Simulation summary

cubic iron chromite (Fd-3m), +2% uniaxial strain along [110] by PBEsol -> theoretical band gap 0.00 eV; vs observed: unstrained FeCr2O4 (Fddd): band gap 2.5 eV (single crystal, 10 K, optical conductivity onset from reflectivity)
orthorhombic PdPtS2 (Pmmm), Pmmm order with 67% unlike pairs by PBEsol -> theoretical band gap 0.00 eV
hexagonal NbSSe (P-6m2) by revPBE -> theoretical band gap 0.00 eV
Sr2ScNbO6 (P4/mmm) by HSE03 -> theoretical band gap 1.83 eV